Computed values

## Ti3TaMn4 (Fmmm)
HSE06 results
calculated band gap Eg: 0.0 eV

## Fe3GeTe2 (P63/mmc)
rVV10 results
bulk elastic modulus: 52 GPa

## AgLaSbF (P4/nmm, tetragonal)
r2SCAN results
volume: 21 A^3/atom

## cyclododecasulfur (S)
evGW0@r2SCAN results
calculated band gap Eg: 3.8 eV
measured: S (Fddd): band gap = 2.5 eV

## CuAg4 (Immm)
r2SCAN results
formation energy: 0.1 eV atom⁻¹

## CdS (R3m, rhombohedral), 1.5 GPa
PBEsol results
volume: 24 A^3/atom
measured: CdS (F-43m) at ambient pressure: volume = 24.81 Å³/atom (diffraction)

## ordered Zr2PtZn0.75Hg0.25 (Immm, orthorhombic), (001) in-plane biaxial strain of +1.5%
r2SCAN results
unit-cell edge length a: 6.470 angstrom
b-axis length: 8.102 angstrom
lattice constant c: 11.53 angstrom
crystallographic density Dx: 10.48 g/cm^3
average nearest-neighbour interatomic distance: 2.852 angstrom
min. Pt–1NN distance: 2.785 angstrom

## NiVSc2O6 (P21/c, monoclinic)
HSE06 results
largest on-site spin moment: 1.698 Bohr magnetons

## Ga4Mn3 (Immm, orthorhombic)
PBEsol results
crystallographic density Dx: 7.740 g/cm^3
average nearest-neighbour interatomic distance: 2.482 angstrom
unit-cell edge length a: 2.705 angstrom
b-axis length: 4.040 angstrom
lattice constant c: 17.42 angstrom
average first-shell bond length around the Mn site: 2.687 angstrom

## CaV2O6 (C2/m), +1.2% biaxial strain in the (001) plane
HSE06 results
volume: 15 A^3/atom

## PdV3 (Pm-3m, cubic)
AM05 results
average DOS within approximately ±0.2 eV of the Fermi level: 1.605 states/eV per atom
mean carrier speed at the Fermi energy: 2.764 10⁵ m/s

## ordered Zn0.6Hg0.4S0.8Se0.2 (I-4m2, tetragonal)
HSE06 results
calculated band gap Eg: 1.3 eV

## La2Ba2O5 (P21/c, monoclinic), (001) in-plane biaxial strain of +0.75%
HSE06 results
calculated band gap Eg: 5.3 eV

## Cu
WC results
average DOS within approximately ±0.2 eV of the Fermi level: 0.292 states/eV per atom
mean carrier speed at the Fermi energy: 11.16 10⁵ m/s

## AlNa2H5 (P4/mmm, tetragonal)
LDA results
electron band mass: 0.42 m₀

## In8Ga2AsPSb8 (C222)
r2SCAN results
volume: 32 A^3/atom